First-principles data

Calculations on Nb3W6Ta2Mo (space group Immm) (P = 1.5 GPa) with optB86b-vdW yield a D(E) averaged from about 0.4 eV below to about 0.4 eV above E_F of 0.578 states/eV per atom.
Calculations on Cd2GeTe4 (space group I-42m) with PBEsol yield a mean atomic volume of 33.5 A^3/atom.
With PBEsol, we obtain for CaCu2O3 (space group Pmmn) (+1% isotropic strain within the (001) plane) a mean atomic volume of 12.2 A^3/atom.
Calculations on Ti3Cr2 (space group R-3m) (same cell size and shape as Ti3Mo2) with PBEsol yield a D(E) averaged from about 0.2 eV below to about 0.2 eV above E_F of 1.014 states/eV per atom.
With PBEsol, we obtain for CsMnBiCl6 (space group P312) a polycrystalline longitudinal sound velocity of 2.608 km s⁻¹, a polycrystalline shear wave velocity of 1.273 km s⁻¹ and a Debye temperature Θ_D from the average sound velocity of 131.6 K.
Calculations on Ca2IrGaO6 (space group C2/m) (+1.5% biaxial strain in the (010) plane, other dimensions held) with GAM yield a magnetic moment of 0.20 μ_B/atom.
With PBEsol, we obtain for Mn2Mo3Pt2Ni3 (space group P4/mmm) (+1% biaxial strain in the (110) plane) a mean atomic volume of 13.3 A^3/atom.
Calculations on GaMnIr2 (space group P4/mmm) (UUD spin structure) with r2SCAN yield a calculated band gap of 0.00 eV.
With HSE06, we obtain for Pb3SnSeTe2S (space group Pmm2) a longest Se bond length in the first coordination shell of 3.180 Å.
Calculations on HfTiMoPd (space group P4mm) with PBEsol yield a mean atomic volume of 16.4 A^3/atom.
Calculations on TaWMo2C4 (space group P3m1) (P = 3 GPa) with r2SCAN yield a unit cell dimension a of 2.936 Å, a lattice parameter c of 11.34 Å, a crystal density of 11.86 g/cm^3, an average nearest-neighbour interatomic distance of 2.193 Å, a minimum first-shell coordination distance d_min of W of 2.178 Å and a longest W bond length in the first coordination shell of 2.211 Å.
Calculations on Mg4TiSnO8 (space group P-1) (-1.5% isotropic strain within the (001) plane) with r2SCAN yield a strain energy of 5.109 meV per atom and an average in-plane stress (tensile positive) of -4.294 GPa.
Calculations on RhPdIn2 (space group P4/mmm) (P4/mmm atomic arrangement with 67% mixed pairs) with r2SCAN yield an E_form of -0.52 eV/atom.
Calculations on GeF4 (space group C2/c) with HSE06+D3 yield a calculated band gap of 8.31 eV.
With PBEsol, we obtain for Fe2Co5Ni5 (space group C2/m) (-1% biaxial strain in the (010) plane) a mean atomic volume of 10.4 A^3/atom.
With PBEsol, we obtain for ordered Sr0.2Ca0.8O (space group C2/m) a directionally averaged hole effective mass (harmonic mean) of 0.817 m₀.
Calculations on ScGe2 (space group Cmcm) (-0.8% isotropic strain within the (001) plane) with PBEsol yield a D(E) averaged from about 0.2 eV below to about 0.2 eV above E_F of 0.372 states/eV per atom, a strain energy of 1.227 meV per atom and an average in-plane stress (tensile positive) of -1.413 GPa.
With PBEsol, we obtain for Ni5Pt3 (space group I-4m2) a magnetic moment of 0.56 μ_B/atom.
Calculations on ordered CuGa0.5Al0.5O2 (space group P-3m1) with SevenNet-l3i5 (machine-learned potential) yield an incompressibility of 164 GPa.
Calculations on C7H10N2O2 (space group P-1) with DD-r2SCANH yield a calculated direct gap E_g,dir of 8.233 eV.
Calculations on Ca2Ga2O5 (space group Ima2) (+1% isotropic strain within the (001) plane) with r2SCAN yield a m_e* of 0.32 m₀.
Calculations on Al4CO4 (space group Cmc21) with r2SCANh yield a calculated direct gap E_g,dir of 5.198 eV and a median ħω of optical transitions of 10.57 eV.
Calculations on Mo2RhCo (space group P4/mmm) with r2SCAN yield an elastic stiffness constant C13 of 189.7 GPa, an elastic stiffness constant C33 of 462.8 GPa, an elastic stiffness constant C44 of 180.7 GPa, a Hill-averaged Poisson ratio of 0.285, a polycrystalline longitudinal sound velocity of 6.607 km s⁻¹ and a polycrystalline shear wave velocity of 3.621 km s⁻¹.
Calculations on C31H27NO (space group P1) (-1.2% isotropic strain within the (100) plane) with CHGNet 0.3.0+D3(BJ) (machine-learned potential) yield a mean atomic volume of 8.6 A^3/atom. In the lab, unstrained C31H27NO (P1) shows a volume of 9.54 Å³/atom (293 K, diffraction).
Calculations on BaAg2SiS3Se (space group Cmm2) with mBEEF yield a directionally averaged hole effective mass (harmonic mean) of 0.552 m₀.
Calculations on Mn2FeF9 (space group C2/c) with r2SCAN yield a maximum atom-resolved spin moment of 4.310 μ_B.
With DD-RSH-CAM, we obtain for MgHfPb2O6 (space group F-43m) a calculated band gap of 3.55 eV.
With r2SCAN, we obtain for Ni3AuInBi (space group P-6m2) a D(E) averaged from about 0.2 eV below to about 0.2 eV above E_F of 0.539 states/eV per atom.
Calculations on HfZn3Ga3 (space group R-3m) (-1% biaxial strain in the (0001) plane) with HSE06 yield a calculated band gap of 0.00 eV.
Calculations on Zr3CrAl2C2 (space group P3m1) (same cell size and shape as Ta3CrAl2C2) with PBEsol yield an average nearest-neighbour interatomic distance of 2.260 Å and an average of the 3 shortest interatomic distances from the Zr site of 2.188 Å.
Calculations on Ti4InN2S (space group P-6m2) (-1.2% isotropic strain within the (11-20) plane) with HSE06 yield a D(E) averaged from about 0.2 eV below to about 0.2 eV above E_F of 0.383 states/eV per atom, a strain energy of 4.483 meV per atom and an average in-plane stress (tensile positive) of -4.662 GPa.
Calculations on Ge6Si5C3 (space group Cm) (+2% uniaxial strain along [001]) with GFN1-xTB (tight binding) yield a D(E) averaged from about 0.4 eV below to about 0.4 eV above E_F of 0.102 states/eV per atom.